Compound	Symmetry	Case	Method	Remark	Result	measured
Ag5Ge2	R-3m, rhombohedral	(10-10)-plane biaxial strain: +1%	DFT (PBEsol)	-	strain perpendicular to the (10-10) plane -1.332 %	-
ordered In1.5Ga1.5N2Sb	Cm, monoclinic	(100)-plane biaxial strain: +1.5%	DFT (PBEsol)	-	volume 18.1 Å^3/atom	-
NbTa	Cmmm	-	DFT (PBEsol)	without LO-TO splitting	highest optical phonon frequency at Γ 171 1/cm	-
alpha-mercuric iodide	P42/nmc, tetragonal	-	r2SCAN+D3(BJ)	-	m_h* (harmonic average over directions) 0.507 m_0; shear modulus (VRH average) 5.40 GPa; VRH-averaged elastic modulus E 14.32 GPa; elastic tensor component C11 31.19 GPa; elastic tensor component C12 4.50 GPa	shear modulus = 5.85 GPa (tetragonal, 293 K, Hill average of single-crystal elastic constants, ultrasonic pulse); HgI2 (phase not stated): hole mass = 1.03 m_e (single crystal, in the basal plane, 1.2 K, cyclotron resonance)
κ-Ga2O3	Pna21	-	r2SCAN meta-GGA	-	m_e* 0.26 m_0	Ga2O3 (beta, monoclinic, C2/m): electron mass = 0.28 m_e
SnH	P42/mmc, tetragonal	-	optB86b-vdW	-	density of states N(E) averaged over approximately E_F ± 0.2 eV 0.278 states/eV per atom; avg. Fermi velocity v_F 9.624 10⁵ m/s	-
La2PtAu	Amm2, orthorhombic	under +3.6% shear between [010] and [100]	DFT (PBEsol)	-	average distance from each atom to its closest neighbor 3.023 Å; shortest Pt–X distance (X in the first shell) 3.016 Å; largest Pt–ligand distance in the first coordination shell 3.235 Å	-
NbVS3Te	P3m1, trigonal	-	PBE+D3(BJ)	-	density of states N(E) averaged over approximately E_F ± 0.2 eV 0.585 states/eV per atom; near-E_F spin polarization 3.99 %; largest local spin magnetic moment μ_spin 0.691 μ_B	-
cadmium chloride	-	2D sheet	r2SCAN meta-GGA	-	m_e* 0.47 m_0	-
ThGa	Pnma, orthorhombic	+0.75% axial strain in the [001] direction	r2SCAN meta-GGA	-	largest Th–ligand distance in the first coordination shell 3.305 Å; mean strain normal to the load axis -0.205 %	-
ScBN2	P3m1	-	DFT (PBEsol)	without LO-TO splitting	highest optical phonon frequency at Γ 1064 1/cm	-
Fe2Pt3Pd3	P4mm, tetragonal	in the Fe2Pt3Ni3 lattice	DFT (PBEsol)	-	average distance from each atom to its closest neighbor 2.580 Å; mean bond length between the Pd site and its 12 nearest neighbours 2.603 Å	-